Simulation summary

## ordered Mg₀.₂₅Cd₀.₇₅Se₀.₅Te₀.₅ [P3m1], at 8 GPa
DFT-PBEsol results
unit-cell edge length a: 4.229 Å
lattice parameter c: 13.94 Å
theoretical density: 5.961 g cm⁻³
nearest-neighbor distance averaged over all atoms: 2.573 Å
mean Cd-site bond distance (CN = 4): 2.590 Å

## PdIn [R-3m]
DFT-PBEsol results
unit-cell edge length a: 4.586 Å
lattice parameter c: 5.648 Å
theoretical density: 10.71 g cm⁻³
nearest-neighbor distance averaged over all atoms: 2.810 Å
mean bond length at the In site for 8-fold coordination: 2.814 Å

## C [R-3m]
r2SCAN+rVV10 results
unit-cell edge length a: 2.455 Å
lattice parameter c: 20.49 Å
theoretical density: 2.237 g cm⁻³
nearest-neighbor distance averaged over all atoms: 1.418 Å
minimum first-shell distance around C: 1.418 Å
maximum distance from C to its first-shell neighbors: 1.418 Å
expt.: C (graphite, P63/mmc): density 2.27 g/cm³

## ordered InSb₀.₂₅As₀.₇₅ [Pm-3m]
DFT-r2SCAN results
unit-cell edge length a: 5.799 Å
theoretical density: 6.861 g cm⁻³
nearest-neighbor distance averaged over all atoms: 2.900 Å

## theta-TaN [P-6m2]
DFT-r2SCAN results
unit-cell edge length a: 2.936 Å
lattice parameter c: 2.885 Å
theoretical density: 15.03 g cm⁻³
nearest-neighbor distance averaged over all atoms: 2.226 Å
minimum first-shell distance around Ta: 2.226 Å
maximum distance from Ta to its first-shell neighbors: 2.226 Å
expt.: a = 2.934, c = 2.883 Å (powder XRD refinement); TaN (ε, hexagonal, P-62m): density 13800 kg/m³

## AuSiAs [R3m]
DFT-r2SCAN results
unit-cell edge length a: 3.648 Å
lattice parameter c: 17.68 Å
theoretical density: 7.334 g cm⁻³
nearest-neighbor distance averaged over all atoms: 2.333 Å

## LaAlO₃ [Imma]
DFT-PBEsol results
unit-cell edge length a: 5.339 Å
b-axis lattice constant: 7.540 Å
lattice parameter c: 5.363 Å
theoretical density: 6.580 g cm⁻³
nearest-neighbor distance averaged over all atoms: 2.010 Å
expt.: LaAlO3 (perovskite, R-3c): density 6.532 g/cm³ (from unit-cell volume)

## ordered InP₀.₂As₀.₄Sb₀.₄ [R3m]
DFT-r2SCAN results
unit-cell edge length a: 4.417 Å
lattice parameter c: 54.23 Å
theoretical density: 5.427 g cm⁻³
nearest-neighbor distance averaged over all atoms: 2.657 Å

## TaMo₅ [Cmmm], at 5 GPa
DFT-r2SCAN results
unit-cell edge length a: 4.457 Å
b-axis lattice constant: 9.462 Å
lattice parameter c: 4.462 Å
theoretical density: 11.66 g cm⁻³
nearest-neighbor distance averaged over all atoms: 2.719 Å
minimum first-shell distance around Mo: 2.705 Å

## Ag2MnPbTe4 [I-42m]
DFT-r2SCAN results
unit-cell edge length a: 6.430 Å
lattice parameter c: 13.03 Å
theoretical density: 6.094 g cm⁻³
nearest-neighbor distance averaged over all atoms: 2.746 Å

## SiP [C2/m], -1.5% uniaxial strain along [010]
r2SCAN+D3(BJ) results
unit-cell edge length a: 15.85 Å
b-axis lattice constant: 3.465 Å
lattice parameter c: 9.294 Å
theoretical density: 2.416 g cm⁻³
nearest-neighbor distance averaged over all atoms: 2.256 Å
minimum first-shell distance around P: 2.250 Å
expt.: unstrained SiP (Cmc21): density 2.4 g/cm³ (powder)

## Y₂O₂Se [P-3m1], -1% uniaxial strain along [11-20]
DFT-r2SCAN results
unit-cell edge length a: 3.832 Å
lattice parameter c: 6.822 Å
theoretical density: 5.564 g cm⁻³
nearest-neighbor distance averaged over all atoms: 2.412 Å
minimum first-shell distance around Y: 2.274 Å
maximum distance from Y to its first-shell neighbors: 2.285 Å

## ordered In₀.₂₅Ga₀.₂₅Al₀.₅P [Cm]
DFT-r2SCAN results
unit-cell edge length a: 13.09 Å
b-axis lattice constant: 3.940 Å
lattice parameter c: 6.830 Å
theoretical density: 3.470 g cm⁻³
nearest-neighbor distance averaged over all atoms: 2.382 Å
lattice angle β of the conventional cell: 100.0 °

## ordered Ge₀.₅Si₀.₅O₂ [Cmmm], +0.8% biaxial strain in the (010) plane
DFT-r2SCAN results
unit-cell edge length a: 6.096 Å
b-axis lattice constant: 6.099 Å
lattice parameter c: 2.798 Å
theoretical density: 5.258 g cm⁻³
nearest-neighbor distance averaged over all atoms: 1.815 Å
minimum first-shell distance around Si: 1.801 Å

## Cs₂GeCl₅I [I4mm], +0.75% biaxial strain in the (110) plane
DFT-r2SCAN results
unit-cell edge length a: 7.711 Å
lattice parameter c: 10.18 Å
theoretical density: 3.526 g cm⁻³
nearest-neighbor distance averaged over all atoms: 2.680 Å
minimum first-shell distance around Cl: 2.294 Å
maximum distance from Cl to its first-shell neighbors: 2.335 Å

## YCoAl₂ [Cmcm]
DFT-r2SCAN results
unit-cell edge length a: 4.011 Å
b-axis lattice constant: 10.10 Å
lattice parameter c: 6.965 Å
theoretical density: 4.750 g cm⁻³
nearest-neighbor distance averaged over all atoms: 2.533 Å